Q: What does PBEsol+D3(BJ) give for antifluorite K2S?
A: The calculated largest spacing between adjacent energy levels near the Fermi level is 2.297 eV and the calculated HOMO-LUMO gap is 2.297 eV.

Q: What does hybrid DFT (HSE06) give for w-BN [P63mc, #186]?
A: The calculated largest spacing between adjacent energy levels near the Fermi level is 6.517 eV and the calculated HOMO-LUMO gap is 6.517 eV.
When BN (hexagonal, P63/mmc) is measured, the band gap is 5.9 eV.

Task: estimate the DFT (PBEsol) result for a neutral Sc vacancy in ScInO3 [P63/mmc] (30-atom cell).
Answer: calculated largest spacing between adjacent energy levels near the Fermi level 1.885 eV and calculated HOMO-LUMO gap 0.000 eV

Q: What does hybrid DFT (HSE06) give for GaAl3N4 [Cm]?
A: The calculated largest spacing between adjacent energy levels near the Fermi level is 4.702 eV and the calculated HOMO-LUMO gap is 4.702 eV.
In experiments on Al0.75Ga0.25N (alloy, wurtzite, P63mc), the band gap is 5.25 eV (film, 300 K, deep-UV photoluminescence).

Q: What does HSE06@PBE give for stishovite (SiO2)?
A: The calculated largest spacing between adjacent energy levels near the Fermi level is 7.845 eV and the calculated HOMO-LUMO gap is 7.845 eV.
As measured, SiO2 (P42/mnm) has an optical gap of 8.75 eV (single crystal, 290 K, optical absorption threshold).

Task: estimate the DFT (PBEsol) result for Si substituting for P in Ga2PAs [Pmn21] (1 in 8).
Answer: calculated largest spacing between adjacent energy levels near the Fermi level 0.980 eV and calculated HOMO-LUMO gap 0.000 eV
In the lab, undoped Ga2PAs (alloy, F-43m) shows a band gap of 2.0 eV (300 K).

Q: What does hybrid DFT (HSE06) give for a neutral selenium antisite on the mercury site (Se_{Hg}) (next to 1 Se and 3 Te) in Hg2SeTe [P3m1, #156] (supercell of 36 atoms)?
A: The calculated largest spacing between adjacent energy levels near the Fermi level is 0.225 eV and the calculated HOMO-LUMO gap is 0.225 eV.

Task: estimate the hybrid DFT (HSE06) result for HCdOCl [P63mc].
Answer: calculated largest spacing between adjacent energy levels near the Fermi level 4.095 eV and calculated HOMO-LUMO gap 4.095 eV